Calculated properties

[LDA] Nb2Mo2Se7Te (Pm): electronic DOS in a window of about ±0.4 eV centered on the Fermi energy = 0.402 states/eV per atom
[HSE06@PBE] disilver carbonate (Ag2CO3) (C2/m): calculated direct band gap = 1.882 eV
[LDA] β-Ge3N4 (P63/m): average volume per atom = 12.1 Å³/atom
[MACE-MPA-0 (machine-learned potential)] TaMo2CrN4 (P-6m2): bulk modulus K = 370 GPa
[HSE06@PBE] SnSi11 (Cm) (remark: doubtful: the step to a band edge, which was taken from another method's bands, may not hold here): calculated band-gap energy = 0.77 eV
[GGA-PBEsol] ordered Hf0.5Zr0.5N (Pmmn): average volume per atom = 11.6 Å³/atom
[HSE06@PBE] SnGeSi2O8 (Pm), (100) in-plane biaxial strain of -2.25%: calculated band-gap energy = 4.67 eV
[GGA-PBEsol] PdGeO2 (R-3m), (0001)-plane biaxial strain: +2.4%, cell clamped out of plane: average nearest-neighbor distance ⟨dNN⟩ = 2.055 angstrom, shortest bond length from Ge to its first coordination sphere = 2.036 angstrom, largest Ge–ligand distance in the first coordination shell = 2.036 angstrom
[GGA-PBEsol] HfZrSi3 (Cc), (001) in-plane biaxial strain of -3.6%: calculated band-gap energy = 0.00 eV
[GGA-PBEsol] WMo2 (P-3m1), uniaxial [0001] strain of +3%, laterally clamped: minimum optical phonon frequency ω_min at the Γ point (imaginary modes negative) = 177.8 1/cm
[PET-MAD-S 1.6 (machine-learned potential)] HfZr5N6 (Cm), (001)-plane biaxial strain: -2.4%, cell clamped out of plane: strain energy = 26.67 meV per atom, average in-plane stress (σxx + σyy)/2 (tensile > 0) = -15.49 GPa
[RPBE+D3+SOC] Li2Ag4ZnPb (R-3m), -3.6% biaxial strain in the (0001) plane, other dimensions held: calculated band-gap energy = 0.00 eV
[HSE06@PBE] Cs5RbF6 (P-3m1): calculated band-gap energy = 7.51 eV
[r²SCAN] Zr2NTe (Pmm2), +3% biaxial strain in the (100) plane: electronic DOS in a window of about ±0.2 eV centered on the Fermi energy = 0.693 states/eV per atom
[GGA-PBEsol] ferberite (FeWO4) (P2/c): average volume per atom = 10.8 Å³/atom; vs expt.: volume 11.13 Å³/atom (diffraction)
[LDA] AlBNAs (P3m1): heat of formation = -0.71 eV per atom
[MACE-MPA-0 (machine-learned potential)] Mn7FeNi8 (Fmmm) (remark: doubtful: it relaxed to a cell whose proportions differ from the given one's by over 8%): heat of formation = -0.04 eV per atom
[r²SCAN] potassium tetrafluoroindate (KInF4) (I-4m2): mass density = 3.843 g cm⁻³, average nearest-neighbor distance ⟨dNN⟩ = 2.109 angstrom, lattice parameter a = 7.806 angstrom, length of lattice vector c = 3.260 angstrom, average distance from the In site to its 4 nearest neighbors = 2.012 angstrom
[Tersoff (force field)] ordered Si0.5Ge0.5 (Ama2), uniaxial [100] strain of +1.6%, laterally clamped (remark: without LO-TO splitting): maximum zone-center phonon frequency (no LO-TO splitting) = 487 1/cm; vs expt.: Si0.5Ge0.5 (diamond-type random alloy, Fd-3m): highest zone-centre phonon 490 cm⁻¹ (film, 300 K, Raman scattering)
[PBEsol+D3] zincblende muriate of potash: calculated direct band gap = 4.972 eV; vs expt.: KCl (rock-salt, Fm-3m): band gap 8.5 eV (approximate)
[GGA-PBEsol] MgPb (Pmma), +2% uniaxial strain along [010], other dimensions held: average nearest-neighbor distance ⟨dNN⟩ = 3.220 angstrom, shortest bond length from Mg to its first coordination sphere = 3.220 angstrom, largest Mg–ligand distance in the first coordination shell = 3.843 angstrom
[GGA-PBE] LuYTa2O8 (C2), same cell size and shape as ScYTa2O8: average nearest-neighbor distance ⟨dNN⟩ = 1.959 angstrom, average distance from the Lu site to its 8 nearest neighbors = 2.317 angstrom
[GGA-PBEsol] Co3PdGeSi3 (Pm): average distance from the Co site to its 10 nearest neighbors = 2.518 angstrom
[GGA-PBE] AlB2 (P6/mmm): mass density = 3.132 g cm⁻³, average nearest-neighbor distance ⟨dNN⟩ = 1.955 angstrom, lattice parameter a = 3.009 angstrom, length of lattice vector c = 3.287 angstrom, average distance from the Al site to its 12 nearest neighbors = 2.391 angstrom; vs expt.: density 3.19 g/cm³ (hexagonal, X-ray), a = 3, c = 3.24 Å (hexagonal)